| Formula | Space group | System | Method | Remark | Formation enthalpy [eV/atom] | observed |
|---|---|---|---|---|---|---|
| MoCoNiSi6 | I4mm | - | MACE-MPA-0 (machine-learned potential) | - | -0.27 | - |
| ordered Sn1.5Ge0.5SiN4 | No. 6 | - | MACE-MPA-0 (machine-learned potential) | - | -0.23 | - |
| HfSnS2Se2 | No. 6 | - | PET-OMat-S+D3(BJ) (machine-learned potential) | - | -0.94 | - |
| alpha-tin(II) oxide | No. 129 | - | DFT (PBEsol) | doubtful: it includes the strain energy of another functional's geometry | -1.34 | formation enthalpy = -69.8 kcal/mol (298 K) |
| Fe4Ni | Fmmm | - | SevenNet-0 (machine-learned potential) | - | 0.01 | - |
| O3-type sodium ferrite | - | - | DFT (PBE) | not the ground state | -1.35 | formation enthalpy = -698 kJ/mol (trigonal, 298 K) |
| Hf2ZrSeS5 | - | sheet | DFT (r2SCAN) | doubtful: it includes the strain energy of another functional's geometry | -1.76 | - |
| ordered Sr0.5Ca0.5Mo0.5W0.5O4 | No. 82 | - | DFT (PBE) | - | -2.60 | - |
| ordered WTaS1.5Te2.5 | No. 156 | - | MACE-MPA-0 (machine-learned potential) | doubtful: it includes the strain energy of another functional's geometry | -0.41 | - |
| K6Si2O7 | No. 14 | - | DFT (r2SCAN) | - | -2.37 | - |
| Mg2AlInP2O10 | P21 | - | MACE-MPA-0 (machine-learned potential) | - | -2.61 | - |
| TaNb5Fe7 | No. 160 | - | DFT (PBEsol) | - | -0.18 | - |
| K2AgSb | Cmcm | - | DFT (PBE) | - | -0.41 | - |
| ordered InP0.25As0.5Sb0.25 | No. 65 | - | DFT (r2SCAN) | - | -0.10 | - |
| Ta4Nb3MoC6 | Pm | - | DFT (PBEsol) | - | -0.59 | - |
| ordered In0.75Ga0.25P0.75As0.25 | No. 8 | - | PBE+D3(BJ)+SOC | doubtful: it includes the strain energy of another functional's geometry | -0.20 | - |
| PbSnI4 | No. 10 | - | PET-OMat-S+D3(BJ) (machine-learned potential) | - | -0.89 | - |
| YCo2Ni2B | No. 21 | - | TPSS | doubtful: it includes the strain energy of another functional's geometry | -0.36 | - |
| Ga6AsSb5 | Cm | - | DFT (PBEsol) | doubtful: it includes the strain energy of another functional's geometry | -0.15 | - |
| WTiC2 | No. 187 | - | DFT (r2SCAN) | - | -0.49 | - |
| ordered Cs0.25K0.75NaSe | No. 215 | - | DFT (r2SCAN) | - | -1.18 | - |
| ordered In0.6Al0.2Ga0.2P0.6As0.4 | No. 8 | - | PBE+D3(BJ) | doubtful: it includes the strain energy of another functional's geometry | -0.28 | - |
| α-divanadium pentoxide | - | - | PBE+D3(BJ) | - | -2.25 | formation enthalpy = -1551 kJ/mol (powder, 298 K, standard enthalpy quoted from the CRC Handbook) |
| ordered In0.5Ga0.5S0.5Se0.5 | No. 156 | - | PBE+D3 | - | -0.60 | - |